Simulation summary

When PbCs2ClI3 [Immm] is calculated with PBEsol (remark: without LO-TO splitting), the highest optical phonon frequency at Γ is 135 cm^-1.
We ran MACE-MPA-0 (machine-learned potential) on Bi2Sc6P [P-62m] (remark: without LO-TO splitting) and found that its highest optical phonon frequency at Γ is 324 cm^-1.
When Pt2Zn4GaSi [P-62m] is calculated with PBEsol, the D(E) averaged from about 0.4 eV below to about 0.4 eV above EF is 0.158 states/eV per atom and the total-energy difference E − E(ordered P-6m2) is -16.83 meV atom⁻¹.
When Fe3Ge [Fm-3m] (+1.5% strain along the [111] axis, no transverse cell relaxation) is calculated with PBEsol, the magnetization M is 1.30 μB per atom. As measured, unstrained Fe3Ge (Fm-3m) has a saturation moment per atom of 1.323 μB (saturation magnetisation).
We ran SevenNet-l3i5+D3(BJ) (machine-learned potential) on C14H18Ag2Cl4N2 [C2/m] (remark: doubtful: it relaxed to a cell whose proportions differ from the given one's by over 8%) and found that its mean atomic volume is 10.5 Å³ per atom.
When MoW3O12 [I4mm] (uniaxially strained by +2.4% along [100]) is calculated with PBE0 (remark: doubtful), the imaginary part of the refractive index at 589 nm is 0.001.
We ran PBEsol on BaFe2As4O14 [C2/c] (remark: not the ground state) and found that its magnetization M is 0.48 μB per atom.
When USi2 [P6/mmm] is calculated with PBEsol (remark: doubtful: the cell's symmetry or starting geometry may have kept it from a lower structure), the density ρ is 10.26 g/cm³, the mean nearest-neighbour (NN) spacing is 2.637 Å, the a is 4.509 Å, the lattice constant c is 2.705 Å and the average Si-site bond length (11 nearest neighbors) is 2.802 Å. Experiment gives USi2 (P6/mmm) a = 4.028, c = 3.852 Å (X-ray diffraction). Experiment gives USi2 (β, hexagonal, P6/mmm) a density of 9.25 g/cm³ (X-ray).
We ran PET-OMat-S (machine-learned potential) on Al5PtTi4 [P4/mmm] and found that its wavenumber of the lowest-lying optical phonon at the Brillouin zone centre (negative if imaginary) is 61.38 cm^-1.
When NiPd2Co2 [I4mm] is calculated with PET-OMat-S (machine-learned potential), the mean atomic volume is 12.7 Å³ per atom.
We ran HSE06+D3 on NbGaF8 [Cmmm] (remark: doubtful: two programs disagree under rev-vdW-DF2) and found that its mean atomic volume is 13.0 Å³ per atom.
We ran DSH on Al2PAs [R3m] (under biaxial strain of -2.4% in the (10-10) plane) and found that its calculated Eg (direct) is 2.928 eV.
We ran r²SCANh on CuLiMgSiSTe3 [P1] and found that its optical absorption threshold at 10 per micron is 2.805 eV, its R(589 nm) is 22.84 %, its optical constant n at 589 nm is 2.831, its imaginary part of the refractive index at 589 nm is 0.002, its optical constant n at 193 nm is 2.328 and its imaginary part of the refractive index at 193 nm is 1.869.
We ran HSE06 on TaNb2Cr2N5 [Imm2] and found that its D(E) averaged from about 0.2 eV below to about 0.2 eV above EF is 0.295 states/eV per atom, its spin polarization around the Fermi energy is -5.83 % and its largest on-site spin moment is 2.559 μ_B.
We ran TM on ScGeNO2 [Imma] and found that its calculated electronic band gap is 1.23 eV.
We ran PBEsol on HfCs2ClBr5 [I4mm] (remark: doubtful) and found that its hole eff. mass (directional harmonic avg.) is 1.192 m_e.